| formula | space group | case | theory | remark | volume [Å³/atom] | experiment |
|---|---|---|---|---|---|---|
| NaBaHgSb | F-43m | - | PET-OMat-S+D3(BJ) (machine-learned potential) | - | 31.5 | - |
| Ga₂AlB₂P₅ | R3m | ordering with R3m symmetry, 43% of pairs unlike | r2SCAN | - | 16.8 | - |
| Hf₉Ni₁₁ | I4/m | - | MACE-MPA-0 (machine-learned potential) | - | 15.7 | - |
| Ga₂Al₂NAs₃ | P-4m2 | - | PET-MAD-S 1.6 (machine-learned potential) | - | 19.5 | - |
| CuSnF6 | P-31c | - | PBEsol | - | 12.9 | CuSnF6 (R-3): volume 13.12 Å³/atom (diffraction) |
| Cs₂KWBrCl₅ | I4mm | - | BEEF-vdW | - | 34.2 | - |
| Na₂MgCl₂Br₂ | Cmmm | - | r2SCAN | - | 25.6 | - |
| Ti₂FeIr₂CuGa₂ | P-4m2 | biaxial ε∥ = -1.5%, (001) plane | BEEF-vdW | doubtful | 14.0 | - |
| ZrSi₂O₆ | C222 | pressure: 5 GPa | PBEsol | - | 16.3 | - |
| Au4Ag4Sn | I4/mmm | - | MACE-MPA-0 (machine-learned potential) | - | 18.7 | - |
| CdMg₃Zn₄Se₈ | P3m1 | - | r²SCAN+rVV10 | - | 24.5 | - |
| Ga7P6Sb | R3m | - | GFN1-xTB (tight binding) | - | 23.3 | - |
| HfPd₂Cu | I4/mmm | - | PBEsol | - | 14.9 | - |
| HfTi₂Si₃ | C2/c | - | PET-OMat-S (machine-learned potential) | - | 15.8 | - |
| Fr₂PtH₄ | I4/mmm | - | r2SCAN | - | 25.5 | - |
| Mn₃Co₄Al | Cmmm | biaxial ε∥ = +2.25%, (001) plane | MACE-MPA-0 (machine-learned potential) | - | 12.1 | - |